DFT results

Formula	Symmetry	System	Theory	Volume [Å³/atom]	expt.
BeCd3Se2Te2	Cmm2	-	r2SCAN	28.5	-
LiSScSe	#156	-	mBEEF	20.9	-
TiSnPtS6	R3	at 6 GPa	PET-MAD-S 1.6+D3(BJ) (machine-learned potential)	18.3	-
GaAl2N2P	P21	-	PBEsol	13.3	-
Mo4WRu3	P4/mmm	-	AM05	14.7	-
germanium carbide	#166	-1.5% biaxial strain in the (0001) plane	PBEsol+D3(BJ)	11.8	-
α-zirconium monosilicide	#62	-	PBEsol	17.3	volume = 17.41 Å³/atom (diffraction)
HgZn3S2Se2	Pm	-	HISS	22.5	-
ordered CdS₀.₆Te₀.₄	#5	-	PET-OMAD-S (machine-learned potential)	28.1	-
CN₃NbZr₃	#38	-	r2SCAN	12.0	-
Sc2InSb	R-3m	-	OFR2	25.0	-
W2Mo2Ge3Si5	P4mm	-	optB88-vdW	14.6	-
HfTi2PtAu2Al3	Amm2	-	SevenNet-0 (machine-learned potential)	17.4	-
MoN₃Sc	#40	+4.5% biaxial strain in the (100) plane	rMS-RPBEl	14.1	-
SeTe₂Zr₃	#155	-	rMS-RPBEl	22.7	-
ordered Ge₀.₃₇₅Si₀.₆₂₅	#160	-1.6% uniaxial strain along [0001]	HSE06	20.9	-